C15 Cr₂Zr | revPBE | lattice constant a: 7.172 Å [lab value: a = 7.195 Å (C15)]
rhombohedral CsGeBr3 [R3m] | HSEsol | lattice constant a: 7.827 Å | length of lattice vector c: 9.815 Å [lab value: a = 7.899, c = 9.998 Å (powder X-ray diffraction)]
β-UO₃ | vdW-DF2 | lattice constant a: 4.183 Å | cell length b: 14.553 Å | length of lattice vector c: 10.949 Å | beta: 91.89 degrees
Cr₂Sr₃O₈ [R3̄m, rhombohedral] | r2SCAN+rVV10 | lattice constant a: 5.521 Å | length of lattice vector c: 20.145 Å [lab value: a = 5.572, c = 20.172 Å (trigonal R-3m, 300 K, powder XRD)]
Co₃Nb [P6₃mc, hexagonal] | HSE06+D3 | lattice constant a: 4.658 Å | length of lattice vector c: 16.088 Å
bytízite (Cu₃SbSe₃) | r2SCAN+rVV10 | lattice constant a: 7.978 Å | cell length b: 10.572 Å | length of lattice vector c: 6.745 Å [lab value: a = 7.987, b = 10.614, c = 6.837 Å (diffraction, on the paper's own axes)]
PbTlI₃ [Cmcm, orthorhombic] | DFT (PBE) | lattice constant a: 4.694 Å | cell length b: 15.489 Å | length of lattice vector c: 11.996 Å [lab value: a = 4.625, b = 14.885, c = 11.857 Å (diffraction, on the paper's own axes)]
SnP₂S₆ [R3, rhombohedral] | optB88-vdW | lattice constant a: 6.070 Å | length of lattice vector c: 19.474 Å [lab value: a = 5.999, c = 19.424 Å (layered rhombohedral R3, hexagonal setting)]
GaZr₂ [I4/mcm, tetragonal] | DFT (r2SCAN) | lattice constant a: 6.700 Å | length of lattice vector c: 5.441 Å [lab value: a = 6.712, c = 5.443 Å (CuAl2 type)]
Ca₄LaO₁₀B₃ [Cm, monoclinic] | revPBE | lattice constant a: 8.277 Å | cell length b: 16.371 Å | length of lattice vector c: 3.689 Å | beta: 101.52 degrees [lab value: a = 8.166, b = 16.076, c = 3.631 Å (295 K, powder XRD, on the paper's own axes)]
FeCr2O4 [Fd-3m] | HSE06+D3 (remark: D3 may have made this false) | lattice constant a: 8.312 Å [lab value: a = 8.38 Å (spinel)]
cadmoselite (CdSe) | r2SCAN+D3 | lattice constant a: 4.317 Å | length of lattice vector c: 7.041 Å [lab value: a = 4.299, c = 7.011 Å (wurtzite)]
HoPO4 [I41/amd] | hybrid DFT (HSE06) | lattice constant a: 6.882 Å | length of lattice vector c: 5.983 Å [lab value: a = 6.877, c = 6.018 Å (xenotime, single crystal, single-crystal X-ray diffraction)]
Mo2N [I41/amd] | DFT (LDA) | lattice constant a: 4.190 Å | length of lattice vector c: 7.912 Å [lab value: a = 4.21, c = 8.06 Å (tetragonal)]
CrC₆O₆ [Pnma, orthorhombic] | PBE+D3 (remark: D3 may have made this false) | lattice constant a: 11.674 Å | cell length b: 11.035 Å | length of lattice vector c: 6.276 Å [lab value: a = 11.474, b = 10.894, c = 6.189 Å (11 K, diffraction, on the paper's own axes)]
rock-salt KF | vdW-DF-cx | lattice constant a: 5.352 Å [lab value: a = 5.34 Å (rock-salt, powder X-ray diffraction)]
SnZrS₃ [Pnma, orthorhombic] | DFT (PBE) | lattice constant a: 9.583 Å | cell length b: 3.751 Å | length of lattice vector c: 14.179 Å [lab value: a = 9.188, b = 3.717, c = 13.839 Å (295 K, diffraction, on the paper's own axes)]
CaMn2O4 [Pbcm] | DFT (LDA) | lattice constant a: 3.105 Å | cell length b: 9.608 Å | length of lattice vector c: 9.498 Å [lab value: a = 3.127, b = 9.899, c = 9.627 Å (2 K, diffraction, on the paper's own axes)]
Pd₃Gd [Pm3̄m, cubic] | RPBE | lattice constant a: 4.193 Å [lab value: a = 4.092 Å (cubic AuCu3 type, 300 K, powder X-ray diffraction)]
dolomite CaMg(CO3)2 [R-3] | r2SCAN0 | lattice constant a: 4.782 Å | length of lattice vector c: 15.901 Å [lab value: a = 4.807, c = 16.003 Å (dolomite, single crystal)]
Al2SiO4(OH)2 [Pnma] | PBE0 | lattice constant a: 8.951 Å | cell length b: 8.534 Å | length of lattice vector c: 4.669 Å
berthierite (FeSb₂S₄) | vdW-DF3-opt2 | lattice constant a: 11.170 Å | cell length b: 3.625 Å | length of lattice vector c: 13.556 Å [lab value: a = 11.385, b = 3.765, c = 14.147 Å (orthorhombic berthierite, Pnma setting, powder XRD, on the paper's own axes)]
BiVO₈Se₂ [P2₁/c, monoclinic] | AM05 | lattice constant a: 6.903 Å | cell length b: 7.147 Å | length of lattice vector c: 27.514 Å | beta: 90.13 degrees
K₂ZnC₄N₄ [Fd3̄m, cubic] | r2SCAN+D4 | lattice constant a: 12.462 Å [lab value: a = 12.54 Å (spinel)]
Ru2Si3 [Pbcn] | RPBE | lattice constant a: 11.182 Å | cell length b: 9.042 Å | length of lattice vector c: 5.592 Å [lab value: a = 10.991, b = 8.905, c = 5.495 Å (diffraction, on the paper's own axes)]
defect chalcopyrite Ga₂HgS₄ | rVV10 | lattice constant a: 5.613 Å | length of lattice vector c: 10.377 Å [lab value: a = 5.507, c = 10.23 Å (defect chalcopyrite, 298 K)]
AlInP₂ [I4̄2d, tetragonal] | DFT (r2SCAN) | lattice constant a: 5.686 Å | length of lattice vector c: 11.316 Å
CrPdO₂ delafossite | BLYP | lattice constant a: 2.985 Å | length of lattice vector c: 18.476 Å [lab value: a = 2.923, c = 18.093 Å (delafossite, 300 K, hexagonal setting, synchrotron X-ray powder diffraction)]
TmNi2B2C [I4/mmm] | AM05 | lattice constant a: 3.452 Å | length of lattice vector c: 10.391 Å [lab value: a = 3.487, c = 10.586 Å (295 K, neutron diffraction)]
RTA (RbTiO₅As) | r2SCAN+D4 | lattice constant a: 13.236 Å | cell length b: 6.680 Å | length of lattice vector c: 10.728 Å [lab value: a = 13.218, b = 6.65, c = 10.761 Å (10 K, diffraction, on the paper's own axes)]
In₂Li₂GeS₆ [Cc, monoclinic] | RPBE | lattice constant a: 12.609 Å | cell length b: 7.408 Å | length of lattice vector c: 12.555 Å | beta: 109.58 degrees [lab value: a = 12.165, b = 7.084, c = 12.131 Å (single crystal, 296 K, single-crystal diffraction, on the paper's own axes)]
ErBiW2O9 [Pnma] | vdW-DF-cx | lattice constant a: 31.908 Å | cell length b: 5.627 Å | length of lattice vector c: 3.919 Å [lab value: a = 32.112, b = 5.64, c = 3.958 Å (293 K, diffraction, on the paper's own axes)]